Computed values

When TaReMoP₃ in P6̄, No. 174 is calculated with GGA-PBEsol, the ρ_calc is 10.68 g/cm3, the mean nearest-neighbour distance is 2.444 angstrom, the lattice parameter a is 5.607 angstrom, the c-axis length is 3.177 angstrom and the average nearest-neighbor distance at the 6-coordinate Re site is 2.434 angstrom.

We ran r²SCAN on PdS in P4₂/mmc, No. 131 and found that its ρ_calc is 6.103 g/cm3, its mean nearest-neighbour distance is 2.330 angstrom, its lattice parameter a is 3.497 angstrom, its c-axis length is 6.163 angstrom and its average nearest-neighbor distance at the 4-coordinate Pd site is 2.330 angstrom. Experiment gives PdS (P42/m) a density of 6.7 g/cm³ (300 K).

We ran GGA-PBEsol on 4H-Au and found that its ρ_calc is 19.28 g/cm3, its mean nearest-neighbour distance is 2.865 angstrom, its lattice parameter a is 2.865 angstrom, its c-axis length is 9.547 angstrom and its average nearest-neighbor distance at the 12-coordinate Au site is 2.884 angstrom. Experiment gives Au (ccp, Fm-3m) a density of 19.32 g/cm³ (293 K).

We ran GGA-PBEsol on W₂AgPt in Pmm2, No. 25 and found that its ρ_calc is 18.08 g/cm3, its mean nearest-neighbour distance is 2.726 angstrom, its lattice parameter a is 2.726 angstrom, its unit-cell parameter b is 4.520 angstrom, its c-axis length is 5.000 angstrom and its average nearest-neighbor distance at the 12-coordinate Ag site is 2.798 angstrom.

When hcp Ru in P6₃/mmc, No. 194 is calculated with GGA-PBEsol, the ρ_calc is 12.61 g/cm3, the mean nearest-neighbour distance is 2.632 angstrom, the lattice parameter a is 2.689 angstrom, the c-axis length is 4.250 angstrom and the average nearest-neighbor distance at the 12-coordinate Ru site is 2.661 angstrom. As measured, Ru (P63/mmc) has a density of 12.41 g/cm³ (hexagonal, 293 K) and a = 2.706, c = 4.282 Å (hcp, 293 K).

When pyrite-type RuS₂ in Pa3̄, No. 205 is calculated with GGA-PBEsol, the ρ_calc is 6.315 g/cm3, the mean nearest-neighbour distance is 2.242 angstrom, the lattice parameter a is 5.580 angstrom and the average nearest-neighbor distance at the 6-coordinate Ru site is 2.335 angstrom. As measured, it has a density of 6.14 g/cm³ (C2 type) and a = 5.6 Å (pyrite, 298 K, X-ray diffraction).

We ran GGA-PBEsol on CoTe₂ in Pnnm, No. 58 and found that its ρ_calc is 8.191 g/cm3, its mean nearest-neighbour distance is 2.547 angstrom, its lattice parameter a is 5.275 angstrom, its unit-cell parameter b is 6.225 angstrom, its c-axis length is 3.878 angstrom and its average nearest-neighbor distance at the 6-coordinate Co site is 2.557 angstrom. Experimentally, it has a density of 8 g/cm³ (marcasite, from X-ray cell) and a = 5.318, b = 6.319 Å (orthorhombic marcasite, single crystal, 293 K, Pnnm setting, single-crystal X-ray diffraction, on the paper's own axes).

We ran GGA-PBEsol on LaRu2Si2 in I4/mmm and found that its ρ_calc is 7.596 g/cm3, its mean nearest-neighbour distance is 2.545 angstrom, its lattice parameter a is 4.197 angstrom, its c-axis length is 9.857 angstrom and its average nearest-neighbor distance at the 4-coordinate Ru site is 2.372 angstrom. As measured, LaRu2Si2 (I4/mmm) has a = 4.22, c = 9.951 Å (diffraction).

When B2 RuAl in Pm-3m (-1% biaxial strain in the (001) plane) is calculated with GGA-PBEsol, the ρ_calc is 8.153 g/cm3, the mean nearest-neighbour distance is 2.568 angstrom, the minimum distance from Al to its nearest neighbors is 2.568 angstrom, the d_max from Al to its first coordination shell is 2.568 angstrom and the ε_⊥ (normal to the (001) plane) is 0.961 %. In experiments on unstrained RuAl (CsCl type (B2), Pm-3m), the density is 7.87 g/cm³ (theoretical density).

When Li in Fm-3m is calculated with GGA-PBEsol, the ρ_calc is 0.571 g/cm3, the mean nearest-neighbour distance is 3.056 angstrom, the lattice parameter a is 4.321 angstrom and the average nearest-neighbor distance at the 12-coordinate Li site is 3.056 angstrom. Measurements on it find a density of 0.5445 g/cm³ (ccp, 78 K) and a = 4.41 Å (A1, produced by deformation at low temperature).

When normal spinel Mg₂TiO₄ is calculated with GGA-PBEsol, the ρ_calc is 3.626 g/cm3, the mean nearest-neighbour distance is 1.908 angstrom, the lattice parameter a is 8.377 angstrom and the average nearest-neighbor distance at the 4-coordinate Ti site is 1.839 angstrom. When Mg2TiO4 (Fd-3m) is measured, the density is 3.53 g/cm³ (spinel, X-ray density) and a = 8.44 Å (spinel, inverse spinel).

We ran GGA-PBEsol on Au2Bi in Fd-3m and found that its ρ_calc is 15.98 g/cm3, its mean nearest-neighbour distance is 2.970 angstrom, its lattice parameter a is 7.943 angstrom and its average nearest-neighbor distance at the 16-coordinate Bi site is 3.330 angstrom. Experiment gives it a density of 15.891 g/cm³ (maldonite, Cu2Mg type, 298 K, X-ray density) and a = 7.958 Å.

We ran GGA-PBEsol on VMoN in I4₁md, No. 109 and found that its ρ_calc is 8.138 g/cm3, its mean nearest-neighbour distance is 2.006 angstrom, its lattice parameter a is 4.123 angstrom, its c-axis length is 7.727 angstrom and its average nearest-neighbor distance at the 3-coordinate V site is 2.034 angstrom.

We ran GGA-PBEsol on NiAgRu2 in P4/mmm and found that its ρ_calc is 11.41 g/cm3, its mean nearest-neighbour distance is 2.582 angstrom, its lattice parameter a is 3.652 angstrom, its c-axis length is 4.023 angstrom and its average nearest-neighbor distance at the 12-coordinate Ru site is 2.672 angstrom.

We ran GGA-PBEsol on ordered BeSe₀.₆₂₅S₀.₃₇₅ in I4̄m2, No. 119 and found that its ρ_calc is 3.685 g/cm3, its mean nearest-neighbour distance is 2.145 angstrom, its lattice parameter a is 7.107 angstrom, its c-axis length is 10.05 angstrom, its average distance from Se to its 4 nearest neighbors is 2.206 angstrom and its average distance from S to its 4 nearest neighbors is 2.127 angstrom.

When CdPtF₆ in R3̄, No. 148 is calculated with GGA-PBEsol, the ρ_calc is 6.314 g/cm3, the mean nearest-neighbour distance is 1.980 angstrom, the lattice parameter a is 5.133 angstrom, the c-axis length is 14.58 angstrom and the average nearest-neighbor distance at the 6-coordinate Pt site is 1.944 angstrom. Experiment gives CdPtF6 (R-3) a density of 6.28 g/cm³ (LiSbF6 type, powder) and a = 5.118, c = 14.623 Å (diffraction).

When LiTlSe₂ in I4̄2d, No. 122 is calculated with GGA-PBEsol, the ρ_calc is 5.725 g/cm3, the mean nearest-neighbour distance is 2.558 angstrom, the lattice parameter a is 5.967 angstrom, the c-axis length is 12.03 angstrom and the average nearest-neighbor distance at the 4-coordinate Li site is 2.523 angstrom.

We ran GGA-PBEsol on Ba₄Se₃O in Pm3̄m, No. 221 and found that its ρ_calc is 5.127 g/cm3, its mean nearest-neighbour distance is 3.191 angstrom, its lattice parameter a is 6.381 angstrom, its average distance from O to its 6 nearest neighbors is 3.191 angstrom and its average distance from Se to its 6 nearest neighbors is 3.191 angstrom.

We ran GGA-PBEsol on sphalerite-type CdTe (+0.5% biaxial strain in the (001) plane) and found that its ρ_calc is 5.805 g/cm3, its mean nearest-neighbour distance is 2.815 angstrom, its minimum distance from Te to its nearest neighbors is 2.815 angstrom, its d_max from Te to its first coordination shell is 2.815 angstrom and its ε_⊥ (normal to the (001) plane) is -0.679 %. Experimentally, unstrained CdTe (cubic, F-43m) has a density of 5.86 g/cm³.

We ran GGA-PBEsol on SrHgO2 in R-3m (remark: doubtful) and found that its ρ_calc is 6.622 g/cm3 and its c-axis length is 19.01 angstrom.

We ran GGA-PBEsol on BeSSe₄ in I4̄, No. 82 and found that its ρ_calc is 4.685 g/cm3, its mean nearest-neighbour distance is 2.268 angstrom, its lattice parameter a is 5.146 angstrom, its c-axis length is 9.555 angstrom and its average nearest-neighbor distance at the 2-coordinate Se site is 2.306 angstrom.

When scheelite SrWO₄ is calculated with GGA-PBEsol, the ρ_calc is 6.407 g/cm3, the mean nearest-neighbour distance is 1.925 angstrom, the lattice parameter a is 5.418 angstrom, the c-axis length is 11.85 angstrom and the average nearest-neighbor distance at the 8-coordinate Sr site is 2.577 angstrom. When SrWO4 (I41/a) is measured, the density is 6.372 g/cm³ (tetragonal, X-ray) and a = 5.4 Å (tetragonal).

When ordered NaI₀.₇₅Br₀.₂₅ in Pm3̄m, No. 221 is calculated with GGA-PBEsol, the ρ_calc is 3.654 g/cm3, the mean nearest-neighbour distance is 3.155 angstrom, the lattice parameter a is 6.309 angstrom, the average distance from I to its 6 nearest neighbors is 3.155 angstrom and the average distance from Br to its 6 nearest neighbors is 3.155 angstrom.

We ran r²SCAN on AlP₂ in P6/mmm, No. 191 and found that its ρ_calc is 3.187 g/cm3, its mean nearest-neighbour distance is 2.515 angstrom, its lattice parameter a is 4.065 angstrom, its c-axis length is 3.238 angstrom and its average nearest-neighbor distance at the 3-coordinate P site is 2.347 angstrom.